Within MACE-MPA-0 (machine-learned potential), WVO₄ (#113) (remark: doubtful: it relaxed to a cell whose proportions differ from the given one's by over 8%) is found to have a V/N of 12 A^3/atom.
high tridymite (SiO₂) was studied in DFT-PBEsol, where its V/N equals 17 A^3/atom. In experiments on SiO2 (P63/mmc), the volume is 15.23 Å³/atom (diffraction).
Within MS1, a two-dimensional crystal of PtSSe (#166) (1 ML) (remark: doubtful: it includes the strain energy of another functional's geometry) is found to have a formation energy of -0.4 eV atom⁻¹.
Within DFT-PBEsol, RbSnCl₃ (#38) is found to have a harmonic mean of the directional hole effective masses of 0.092 m0.
Within DFT-r2SCAN, a neutral Mg vacancy in MgSc2Zn (P4/mmm) (32-atom cell) is found to have a density of states within about 0.4 eV of the Fermi energy of 0.896 states/eV per atom.
Within OFR2, a Bi dopant on a Mo site in A15 Mo₃Al (8.33% Bi-doped) is found to have a density of states within about 0.4 eV of the Fermi energy of 0.661 states/eV per atom.
Within PET-OMat-S (machine-learned potential), CoNiCu3Al5 (P4mm) is found to have a formation energy of -0.4 eV atom⁻¹.
Within DFT-PBEsol, the GdCd₂ (112̄0) surface (#191) (slab thickness = 7.4 Å) is found to have a work function φ of 3.9 eV.
Within HSE06@PBE, Tl3AsSe3 (R3m) is found to have a computed maximum gap around the Fermi energy of 1.202 eV and a computed electronic gap between occupied and empty levels of 1.202 eV. In experiments on it, the band gap is 1.3 eV.
Within TPSSh, MgSe₂ (#166) (remark: doubtful) is found to have a computed maximum gap around the Fermi energy of 0.668 eV and a computed electronic gap between occupied and empty levels of 0.668 eV.
NaAg2SbBr6 (R3) was studied in DFT-r2SCAN, where its lattice parameter a equals 7.243 Å and its c equals 19.63 Å.
Sr₂Ga₃ (#63) was studied in r²SCAN+SOC, where its density of states within about 0.4 eV of the Fermi energy equals 0.530 states/eV per atom.